{"compound": "trigonal NaLiMgS2", "space_group": "P3m1, No. 156", "method": "TASK", "effective mass of electrons [m_e]": 0.35}
{"compound": "orthorhombic TaV3N4", "space_group": "Cmm2, No. 35", "method": "SevenNet-l3i5 (machine-learned potential)", "mean atomic volume [A^3/atom]": 9}
{"compound": "rhombohedral Pd2In", "space_group": "R3m, No. 160", "method": "r2SCAN+D3(BJ)-ATM", "ρλ figure of merit for c-axis transport [10⁻¹⁶ Ω m²]": 12.00}
{"compound": "monoclinic ZrSn2S2Se4", "space_group": "C2/m, No. 12", "method": "rVV10", "remark": "without LO-TO splitting", "ω_max(Γ) [cm-1]": 280}
{"compound": "rhombohedral Al7P2As3Sb2", "space_group": "R3m, No. 160", "method": "TASK", "effective mass of electrons [m_e]": 0.34}
{"compound": "HfSn2S6", "space_group": "R-3", "method": "HSE06+D3(BJ)", "effective mass of electrons [m_e]": 0.47}
{"compound": "hexagonal RbSi", "space_group": "P-62m, No. 189", "method": "DFT-PBEsol", "remark": "doubtful", "relative permittivity εr (electronic contribution, averaged over directions)": 4.617, "orientationally averaged refractive index in the long-wavelength limit": 2.149}
{"compound": "orthorhombic La2TeSeHF", "space_group": "Imm2, No. 44", "method": "PET-MAD-S 1.6 (machine-learned potential)", "compression modulus [GPa]": 70}
{"compound": "monoclinic Y4Si3Ge5", "space_group": "C2, No. 5", "method": "DFT-HSE06", "density of electronic states g(E) within roughly 0.4 eV on either side of the Fermi level [states/eV per atom]": 0.303, "highest zone-center phonon frequency of the computed cell [cm-1]": 340.7, "ΔE_mix vs. I41/amd YSi2 and I41/amd YGe2 [meV atom⁻¹]": 20.94}
{"compound": "Mn6N", "space_group": "P-31m", "system": "-0.8% biaxial strain in the (0001) plane", "method": "DFT-HSE06", "mean atomic volume [A^3/atom]": 9}
{"compound": "orthorhombic ScInSnAl", "space_group": "Pmmm, No. 47", "method": "DFT-r2SCAN", "computed band gap [eV]": 0.0}
{"compound": "tetragonal NbNiCu2", "space_group": "P4mm, No. 99", "method": "MACE-MPA-0 (machine-learned potential)", "remark": "doubtful: it relaxed to a cell whose proportions differ from the given one's by over 8%", "lowest zone-centre optic mode frequency (negative when imaginary) [cm-1]": 114.0}
{"compound": "trigonal SrGeSeO6", "space_group": "P312, No. 149", "method": "SevenNet-l3i5 (machine-learned potential)", "lowest zone-centre optic mode frequency (negative when imaginary) [cm-1]": 115.9}
{"compound": "rhombohedral La3FeBi", "space_group": "R3m, No. 160", "method": "DFT (LDA)", "E_form [eV per atom]": -0.5}
{"compound": "WSCl4", "space_group": "P-1", "system": "at 1 GPa", "method": "HISS", "computed band gap [eV]": 3.1}
{"compound": "orthorhombic Ta3NbNi2", "space_group": "Fmm2, No. 42", "method": "DFT-r2SCAN", "lattice parameter a [Å]": 4.846, "lattice parameter b [Å]": 8.796, "length of lattice vector c [Å]": 8.720, "mass per unit volume [g/cm³]": 13.46, "average nearest-neighbor distance [Å]": 2.559}
{"compound": "orthorhombic SiGa", "space_group": "Amm2, No. 38", "method": "DFT (LDA)", "density of electronic states g(E) within roughly 0.2 eV on either side of the Fermi level [states/eV per atom]": 0.417}
{"compound": "Fr2MgH4", "space_group": "I4/mmm", "method": "DFT-PBEsol", "effective mass of electrons [m_e]": 0.36}
{"compound": "cubic CuPd2Sn", "space_group": "Fm-3m, No. 225", "method": "MS2", "mean atomic volume [A^3/atom]": 15}
{"compound": "Rb2GeF2Cl4", "space_group": "C2/m", "method": "WC", "effective mass of electrons [m_e]": 0.84}
{"compound": "tetragonal SrMgSb", "space_group": "I4/mmm, No. 139", "system": "in the unit cell of CaMgSb", "method": "SCAN", "density of electronic states g(E) within roughly 0.2 eV on either side of the Fermi level [states/eV per atom]": 0.228}
{"compound": "rhombohedral Mn", "space_group": "R-3m, No. 166", "system": "pressurized to 10 GPa", "method": "DFT-r2SCAN", "mean atomic volume [A^3/atom]": 10, "experimental value": "Mn (I-43m) at ambient pressure: volume 12.21 Å³/atom (298 K, diffraction)"}
{"compound": "trigonal TaTi3Sb2P2", "space_group": "P3m1, No. 156", "method": "PET-OMat-S (machine-learned potential)", "remark": "without LO-TO splitting", "ω_max(Γ) [cm-1]": 411}
{"compound": "W3Se2Te4", "space_group": "P-6m2", "method": "DFT (LDA)", "mean atomic volume [A^3/atom]": 23}